[PBE] ZrTi2N3 in Immm: cell volume per atom = 10.5 Å^3/atom
[PBEsol] Ba2Bi3 in Immm: lattice parameter a = 4.792 Å, cell parameter along the b axis = 7.803 Å, lattice parameter c = 10.12 Å, calculated density = 7.916 g cm⁻³, mean nearest-neighbour distance = 3.400 Å, shortest interatomic distance = 3.211 Å [observed: a = 4.819, b = 7.989, c = 9.982 Å (293 K, diffraction, on the paper's own axes)]
[PBEsol] W2Re in Fmmm, (001) surface, d_slab = 6.6 Å (remark: doubtful: it includes the strain energy of another functional's geometry): surface energy σ = 3.68 J m-2
[PET-OMAD-S (machine-learned potential)] YScIn2N4 in Cm: Voigt–Reuss–Hill shear modulus = 97.75 GPa, aggregate Young's modulus Y (VRH) = 246.3 GPa, Poisson's ratio ν_H in the Hill approximation = 0.260
[r²SCAN] Mg2CdZnS4 in Pm: effective mass of electrons = 0.24 mₑ
[optB88-vdW] CoRu, thin (001)-oriented layer, about 12 Å thick, with manganese in place of the outermost ruthenium: work function φ = 4.49 eV
[PBE] SnSiO4 in Cmmm, neutral tin vacancy, 24-atom simulation cell (remark: doubtful: the moment doesn't fit the electron count, so bands are partly filled on this k-mesh): net magnetic moment of the simulation cell (spin only) = 1.358 μB, maximum local spin moment = 0.215 μB
[HSE06@PBE] β-Ga2O3, (100) surface, d_slab = 17.7 Å: electron affinity χ = 4.11 eV [observed: electron affinity 4 eV (single crystal, (100) face, photoemission spectroscopy)]